Within WC, ordered Si0.5Sn0.5 (P3m1) is found to have a calculated minimum direct energy gap of 0.274 eV.
Within r2SCAN+D3(BJ), BiSbTe3 (C2/m) is found to have a calculated minimum direct energy gap of 0.462 eV.
HfAl2F8 (C2/m) (+1% biaxial strain in the (010) plane) was studied in DFT-PBEsol, where its calculated minimum direct energy gap equals 2.616 eV.
Al6C3N2 (R-3m) (under 3 GPa) was studied in DFT-HSE06, where its calculated minimum direct energy gap equals 1.164 eV.
Within DFT-HSE06, ordered Cd0.375Hg0.125Zn0.5S (R3m) is found to have a calculated minimum direct energy gap of 1.801 eV.
SrCu6F8 (R-3) was studied in evGW0@r2SCAN, where its calculated minimum direct energy gap equals 1.958 eV.
ferrocene (C10H10Fe) (P21/c) was studied in HSE06+D3(BJ), where its calculated minimum direct energy gap equals 4.866 eV.
Within B3PW91, niobium diarsenide (C2/m) (relaxed from C2/m) (remark: doubtful) is found to have a calculated minimum direct energy gap of 0.683 eV.
Within DFT-HSE06, C10H14O4Ni (P-1) is found to have a calculated minimum direct energy gap of 3.934 eV.
Li5NBr2 (Immm) was studied in DD-RSH-CAM, where its calculated minimum direct energy gap equals 4.548 eV.
Within DFT-HSE06, ZnWN2 (P63mc) (at 10 GPa) is found to have a calculated minimum direct energy gap of 2.080 eV.
CsYHgSe3 (Cmcm) (uniaxial strain ∥ [010]: +1.5%) was studied in DFT-HSE06, where its calculated minimum direct energy gap equals 2.340 eV, its elastic strain energy equals 0.577 meV atom⁻¹ and its uniaxial tensile stress (negative in compression) equals 0.408 GPa. In the lab, unstrained CsYHgSe3 (Cmcm) shows a band gap of 2.54 eV (single crystal, (001) face, single-crystal optical absorption).
Within DD-RSH-CAM, α-carbon monoxide is found to have a calculated minimum direct energy gap of 13.00 eV and a median energy of optical transitions of 18.67 eV.
Within RS-DDH, ordered CsAl0.5Ga0.5C2O6 (P-1) (uniaxial strain ∥ [100]: -1%) is found to have a calculated minimum direct energy gap of 8.028 eV and a median energy of optical transitions of 16.95 eV.
HfZrPtS6 (Cm) was studied in DD-PBE0, where its calculated minimum direct energy gap equals 1.778 eV.
Cd3STe2 (Imm2) (-2% biaxial strain in the (001) plane) was studied in DD-RSH-CAM, where its calculated minimum direct energy gap equals 1.415 eV.
Within DD-r2SCANH, CsRbSb2O5 (P1) is found to have a calculated minimum direct energy gap of 6.012 eV.
Within HSE06+D3(BJ), C14H14B2N2O12Pt (P-1) (under 3 GPa) is found to have a calculated minimum direct energy gap of 2.691 eV.
M'-type yttrium orthotantalate (shear strain of +3.6% between the [100] and [010] directions) was studied in sX-LDA, where its calculated minimum direct energy gap equals 5.736 eV. As measured, unstrained YTaO4 (C2/c) has a band gap of 5.0 eV (transmittance).
Within M06-HF, aluminium tetraoxycarbide (Cmc21) (ε_biax = +1% in the (001) plane) is found to have a calculated minimum direct energy gap of 10.30 eV.
LuMgF5 (C2/c) was studied in DFT-HSE06, where its calculated minimum direct energy gap equals 9.370 eV.
Within HSE06+D3(BJ), TiPtO4 (C2/m) is found to have a calculated minimum direct energy gap of 3.447 eV and a median energy of optical transitions of 7.236 eV.
alpha-rhombohedral elemental boron (ε_biax = +1.6% in the (11-20) plane) was studied in DFT-HSE06, where its calculated minimum direct energy gap equals 2.478 eV, its harmonic average of the effective mass of holes over crystal directions equals 0.278 m_0, its elastic strain energy equals 6.351 meV atom⁻¹ and its ⟨σ∥⟩ (tension positive) equals 8.876 GPa. As measured, B (amorphous) has a smallest direct gap of 1.38 eV (film, from spectral dependence of imaginary permittivity, optical constants). As measured, unstrained B (β-rhombohedral, R-3m) has a hole mass of 1.8 m_e.
Within AM05, CuGa2PS2 (I-4m2) (uniaxial strain ∥ [001]: +1.5%) is found to have a calculated minimum direct energy gap of 0.512 eV.
Within DFT-HSE06, ScBiS3 (R3c) is found to have a calculated minimum direct energy gap of 2.504 eV.
Within DFT-HSE06, Cd6BeS3Te4 (R3m) (under 4 GPa) is found to have a calculated minimum direct energy gap of 1.004 eV.
Within evGW0@r2SCAN, ordered Mg0.25Hg0.75Se0.5Te0.5 (Cmm2) is found to have a calculated minimum direct energy gap of 0.593 eV.
Within MS0, ordered Zr0.5Ti0.5O2 (I-4m2) is found to have a calculated minimum direct energy gap of 3.094 eV. In the lab, Zr0.5Ti0.5O2 (alloy, Pbcn) shows a band gap of 3.65 eV (diffuse reflectance at room temperature).
Within DFT-HSE06, scheelite-type lead tungsten oxide is found to have a calculated minimum direct energy gap of 4.637 eV. In the lab, it shows a band gap of 3.9 eV (scheelite).
Within DFT-HSE06, KInO2 (R-3m) is found to have a calculated minimum direct energy gap of 2.164 eV.
Within M11, AsSe (C2/c) (at 3 GPa) (remark: doubtful: differences from other cells or methods may come from unequal k-meshes, smearings or other settings) is found to have a calculated minimum direct energy gap of 5.779 eV.
BaHfBi2O8 (C2/m) was studied in DFT-PBEsol, where its calculated minimum direct energy gap equals 0.367 eV.